DFT results

| Formula | Symmetry | Functional | Mean atomic volume [Å3/atom] | expt. |
|---|---|---|---|---|
| double perovskite Sr2CaWO6 | P21/c | vdW-DF3-opt2 | 13.8 | volume = 13.84 Å³/atom (293 K, diffraction) |
| cubic zirconium dioxide | Fm-3m | r2SCAN+rVV10 | 10.9 | volume = 10.99 Å³/atom (diffraction) |
| LiF (lithium fluoride) | - | PBEsol, at 300 K with vibrations, on the crystal relaxed again in that | 8.4 | volume = 8.17 Å³/atom (diffraction) |
| rock-salt yttrium mononitride | Fm-3m | r2SCANh | 14.6 | volume = 14.50 Å³/atom (diffraction) |